DFT results

Within HSE06 hybrid DFT, monoclinic Sc₂GeTe₄ [C2/m] is found to have a calculated smallest direct gap of 1.48 eV.

orthorhombic Ba₂Cd₃Bi₄ intermetallic [Cmce] was studied in r2SCAN meta-GGA, where its signed spin polarisation of the current (majority +, minority −) equals 0.00 %, its smallest principal plasma frequency equals 1.19 eV, its ω_p (maximum over directions) equals 4.30 eV, its electron mean free path–resistivity product λρ_0 equals 40.6 10⁻¹⁶ Ω m², its resistivity times electron mean free path along the axis where the product is smallest equals 19.7 10⁻¹⁶ Ω m² and its resistivity times electron mean free path along the axis where the product is largest equals 134.6 10⁻¹⁶ Ω m².

Within HSE06 hybrid DFT, ThRu2P2 [Pnma] is found to have a calculated smallest direct gap of 0.67 eV.

Within r2SCAN meta-GGA, rhombohedral lithium ruthenium fluoride LiRuF₆ [R3̄] is found to have an elastic shear modulus of 19 GPa and a Young's modulus of elasticity of 43 GPa.

Within r2SCAN meta-GGA, orthorhombic Ni₅Zn₂Sn intermetallic [Cmmm] is found to have a volume of 12 Å³/atom.

rhombohedral calcium magnesium sulfide CaMgS₂ [R3̄m] was studied in r2SCAN+rVV10, where its volume equals 20 Å³/atom.

monoclinic NdCuAg intermetallic [C2/m] was studied in r2SCAN meta-GGA, where its ΔE_f equals -0.2 eV atom⁻¹.

Within r2SCAN meta-GGA, Sr2Rh3Ga [R-3m] is found to have a root mean square Fermi velocity of 5.15 10⁵ m/s, a ħω_p,a of 3.68 eV, an ω_p,b of 3.68 eV and a ħω_p,c of 4.04 eV.

Within Boltzmann equation in r2SCAN, tetragonal lithium zinc tin telluride Li₂ZnSnTe₄ [I4̄2m] is found to have a relative coherence contribution to the lattice thermal conductivity at 300 K (BTE, r2SCAN) of 0.94 %, a lattice thermal conductivity anisotropy ratio κ_max/κ_min at 300 K (BTE, r2SCAN) of 2.14, a smallest principal value of the lattice thermal conductivity tensor at 300 K from the Boltzmann transport equation with r²SCAN of 3.75 W/mK, a mean relative spectral width of the phonon modes at 300 K from Boltzmann transport theory at the r²SCAN level of 1.26 % and a κ_l,avg at T = 300 K (r²SCAN) of 6.59 W/mK.

Within r2SCAN+rVV10, the (0001) surface of SnGe3Te4 [R3m] is found to have a specific surface energy of 0.4 J/m².

Within r2SCAN+rVV10, Cu2FeI4 [I-42m] is found to have a ΔE_f of -0.2 eV atom⁻¹.

Within r2SCAN meta-GGA, a monoclinic La₃Ge₂Cl(001) slab [C2/m] is found to have a specific surface energy of 0.8 J/m².

Ti2Ta2C3 [R-3m] was studied in r2SCAN meta-GGA, where its magnetization M equals 0.0 Bohr magnetons per atom.

The (110) facet of triclinic V₁₃Re₂ intermetallic [P1̄] was studied in r2SCAN meta-GGA, where its specific surface energy equals 2.9 J/m².

Within r2SCAN meta-GGA, Rh2Sn3 [P63/mmc] is found to have a magnetization M of 0.0 Bohr magnetons per atom.

The (10-12) surface of V2SnC MAX phase [P63/mmc] was studied in DFT (PBEsol), where its specific surface energy equals 1.8 J/m².

α-MnMoO₄ (temperature: 300) was studied in Boltzmann equation in PET-OMat, on a structure that the potential relaxed and DFT didn't (remark: without scattering by spins), where its orientationally averaged κ_ph at T = 300 K from the BTE with MLIP force constants equals 1.31 W/mK, its κ_ph at 300 K along the most thermally conductive direction, from the BTE using a machine learning potential (MLP) equals 1.40 W/mK, its smallest eigenvalue of κ_lat (ML potential, phonon BTE, T = 300 K) equals 1.21 W/mK, its MLIP-based Boltzmann-transport lattice thermal conductivity anisotropy (highest/lowest direction) at 300 K equals 1.16, its isotopically pure mean κ_L at 300 K (MLIP, BTE) equals 1.32 W/mK and its lattice contribution to the a-axis thermal conductivity at 300 K (MLFF + BTE) equals 1.34 W/mK.

Within r2SCAN meta-GGA, monoclinic scandium tantalum carbide ScTa₄C₄ [C2/m] is found to have a calculated density of 12.24 g cm⁻³, a formation energy ΔE_cp relative to the most competing phases of 17 meV/atom, a cohesive energy of 8.14 eV atom⁻¹ and a Fermi-level density of states of 0.24 per eV per atom.

a clinopyroxene CaMnSi₂O₆(010) slab was studied in r2SCAN+U, where its specific surface energy equals 1.0 J/m².

Within r2SCAN meta-GGA, PdTe2 [P-3m1] is found to have a ρ(300 K) of 23 μΩ·cm. In experiments on it, the resistivity is 60 μΩ cm (CdI2 type, ceramic, 300 K, electrical resistivity).

zincblende MgS was studied in r2SCAN meta-GGA, where its r2SCAN high-frequency relative permittivity equals 3.77. When MgS (rock salt, Fm-3m) is measured, the electronic permittivity is 5.1.

Within r2SCAN+U, orthorhombic cobalt platinum oxide CoPt₃O₆ [Cmmm] is found to have an elastic shear modulus of 81 GPa and a Young's modulus of elasticity of 217 GPa.

Within HSE06 hybrid DFT, rhombohedral magnesium zirconium oxide MgZrO₃ [R3̄] is found to have a calculated energy gap of 6.2 eV.

Within r2SCAN, for the best-conducting or the mean polarisation, rhombohedral NbW₄ intermetallic [R3̄m] (remark: above a zero of ε1 at 2.13 eV that is too damped to count) is found to have a first plasmon energy E_p (best-conducting or mean polarisation) of 15.30 eV.

monoclinic SrCdGa intermetallic [C2/m] was studied in r2SCAN meta-GGA, where its magnetization M equals 0.0 Bohr magnetons per atom.

Within r2SCAN meta-GGA, Sc5ZrN4 [C2/m] is found to have an electrical resistivity of a square nanowire 8 nm wide at 300 K (r2SCAN, with any SOC correction) of 30.5 μΩ·cm, a τ_Drude (300 K, r2SCAN, SOC-corrected where applicable) of 19.4 fs, a phonon-limited resistivity at 77 K from the Ziman formula (r2SCAN, including any spin-orbit correction) of 1.76 μΩ·cm, a plasma frequency ω_p (r²SCAN, with any spin-orbit correction) of 2.68 eV, a phonon-limited TCR at 300 K of 0.470 % per K and a maximum-to-minimum directional resistivity ratio from r2SCAN with any spin-orbit coupling correction of 3.98.

rhombohedral zinc indium telluride Zn₃In₂Te₆ [R3] was studied in derived from AMSET without the carriers' screening of phonons (r2SCAN's bands fitted to HSE06's, with spin-orbit coupling), and from the phonons' Boltzmann equation (r2SCAN+rVV10), where its dimensionless figure of merit at 900 K, optimized over hole concentration, with the phonon thermal conductivity scaled from 300 K equals 0.823.

The (001) facet of orthorhombic La₃Ir intermetallic [Pnma] was studied in r2SCAN meta-GGA, where its specific surface energy equals 0.8 J/m².

K2ZnSnTe4 [I-42m] was studied in r2SCAN meta-GGA, where its ΔE_f equals -0.8 eV atom⁻¹.

LiN [Immm] was studied in r2SCAN meta-GGA, where its B_0 equals 69 GPa.

Within r2SCAN+rVV10, hexagonal Rb₃Se₂S [P6̄2m] is found to have a ΔE_f of -1.1 eV atom⁻¹.

orthorhombic TiGeO₄ [Cmmm] was studied in Boltzmann equation in r2SCAN, where its relative coherence contribution to the lattice thermal conductivity at 300 K (BTE, r2SCAN) equals 2.54 %, its lattice thermal conductivity anisotropy ratio κ_max/κ_min at 300 K (BTE, r2SCAN) equals 2.14, its smallest principal value of the lattice thermal conductivity tensor at 300 K from the Boltzmann transport equation with r²SCAN equals 12.87 W/mK, its mean fractional phonon linewidth ⟨Γ/ω⟩ at T = 300 K from r²SCAN equals 2.3 % and its κ_l,avg at T = 300 K (r²SCAN) equals 19.0 W/mK.